ordered PbHf0.5Zr0.5O3 (R-3, no. 148)
functional: SCAN
remark: doubtful: it includes the strain energy of another functional's geometry
ΔE_f: -2.81 eV atom⁻¹

Ba5Ta4O15 (P-3m1), Sn substituting for Ta (3-fold site), 1 in 4
functional: DFT-PBEsol
substitution energy: 7.09 eV

Sc4PdGa3 (P4/mmm)
functional: DFT-PBEsol
ΔE_f: -0.72 eV atom⁻¹

TiV5W2 (I4/mmm, no. 139)
functional: DFT-r2SCAN
a: 6.120 Å
c-axis length: 6.105 Å

ordered Sn0.1875Ge0.1875Si0.625 (Cm, no. 8)
functional: PBEsol0
calculated largest eigenvalue gap in the neighborhood of the Fermi level: 1.121 eV
calculated occupied-unoccupied gap: 1.121 eV

In2Al2NAs3 (Pmm2)
functional: DFT-PBEsol
electronic DOS in a window of about ±0.4 eV centered on the Fermi energy: 0.067 states/eV per atom

Ti4GaC2S (P-6m2, no. 187), (11-20) facet, 7.8 Å film
functional: PET-OMAD-S (machine-learned potential)
specific surface energy: 2.46 J/m2

Mg5Ga4Al4 (I4/m, no. 87), (110) facet, 7.7 Å film
functional: DFT-PBEsol
specific surface energy: 0.93 J/m2

Ga5Al7 (C2/m)
functional: OFR2
remark: doubtful: it includes the strain energy of another functional's geometry
ΔE_f: 0.08 eV atom⁻¹

CaCu2Zn9 (P6/mmm, no. 191), neutral native Cu interstitial (Cu_{i}), 36-atom cell, from the pure elements
functional: DFT-HSE06
remark: doubtful: it includes the strain energy of another functional's geometry
formation enthalpy: 0.90 eV

Mn2GeBr6 (C2/m, no. 12), Cu substituting for Mn (Cu_{Mn}), 1 in 8
functional: DFT-HSE06
remark: doubtful
largest atomic spin magnetic moment: 4.562 μB

Rh3S8 (R-3, no. 148)
functional: HSEsol
electronic DOS in a window of about ±0.4 eV centered on the Fermi energy: 0.259 states/eV per atom

Ti3S4Te2 (C2/m, no. 12)
functional: vdW-DF3-opt1
electronic DOS in a window of about ±0.4 eV centered on the Fermi energy: 0.391 states/eV per atom

Al3As2Sb (Pm, no. 6), neutral As vacancy (V_{As}) (site 4 of 4), 48-atom cell
functional: DFT-r2SCAN
mean outward relaxation of the nearest neighbours around the defect: -0.129 Å
max. displacement of host atoms: 0.745 Å

beta-cristobalite-type GeO2 (I-42d)
functional: PBEsol+D3(BJ)
volume per atom: 15.5 Å³ per atom
measured: GeO2 (P42/mnm): volume 9.21 Å³/atom (diffraction)

NiO2, F substituting for O in a sheet, 1 in 24
functional: DFT-PBEsol
IP: 7.11 eV

Cs2CaCd2Te4 (C2/m, no. 12)
functional: DFT-HSE06
a: 17.59 Å
b: 4.662 Å
c-axis length: 9.018 Å

Cs2PdS2 (Immm, no. 71)
functional: DFT (LDA)
frequency of the lowest Γ-point optical mode (negative values denote imaginary frequencies): 51.33 1/cm

Nb3N2 (R-3c, no. 167), (10-11) facet, 4.3 Å film
functional: DFT-r2SCAN
specific surface energy: 2.40 J/m2

CsNaTlBi (R3m, no. 160), neutral native Na interstitial (Na_{i}), 32-atom cell, from the pure elements
functional: DFT-PBEsol
formation enthalpy: 0.21 eV

Ni5Si (P-62m), Mn substituting for Ni (next to 9 Ni and 3 Si), 1 in 30
functional: HISS
remark: doubtful
total spin moment per cell: 21.72 μB

LaCuGa (P-62m, no. 189), (10-10) facet, 6.1 Å film
functional: PET-OMAD-S (machine-learned potential)
specific surface energy: 1.05 J/m2

ordered Nb3Al0.5Ga0.5C (Amm2, no. 38)
functional: DFT-PBEsol
electronic DOS in a window of about ±0.4 eV centered on the Fermi energy: 0.452 states/eV per atom
formation energy referenced to the Cmcm phases of Nb3GaC and Nb3AlC: -0.008 meV atom⁻¹

Sc4CS3 (I4/mmm), (100) surface, 5.0 Å film
functional: DFT-r2SCAN
average nearest-neighbor distance ⟨d_NN⟩: 2.358 Å
film thickness measured between the outermost atomic centers: 3.366 Å
minimum interatomic distance: 2.116 Å

Pd4Fe7PtCo4Ni4 (I4mm, no. 107)
functional: DFT-PBEsol
magnetization M: 1.53 μB per atom

La2Ir4CuSi3 (P-4m2, no. 115), neutral Ir vacancy (V_{Ir}) (site 1 of 3), 30-atom cell
functional: DFT-r2SCAN
electronic DOS in a window of about ±0.4 eV centered on the Fermi energy: 0.528 states/eV per atom

PdIn2, film, in (111) orientation,, about 7 Å thick, with Zn for the outermost In
functional: DFT-HSE06
work function: 4.11 eV

Rb3TaS2Se2 (Fmm2, no. 42)
functional: DFT-HSE06
calculated largest eigenvalue gap in the neighborhood of the Fermi level: 3.274 eV
calculated occupied-unoccupied gap: 3.274 eV

B6As5Sb (Pm, no. 6), Ga substituting for B (Ga_{B}) (site 6 of 6), 1 in 24
functional: ωB97X
calculated largest eigenvalue gap in the neighborhood of the Fermi level: 5.774 eV
calculated occupied-unoccupied gap: 5.774 eV

NaCN phase III, P substituting for N (P_{N}), 1 in 16
functional: DFT-r2SCAN
substitution energy: 3.07 eV

NbAu2 (P6/mmm, no. 191), (10-10) facet, 8.0 Å film
functional: DFT-r2SCAN
work function: 5.25 eV

AgCd2AlS4 (I-42m, no. 121), (100) facet, 5.7 Å film
functional: HSE03
IP: 6.68 eV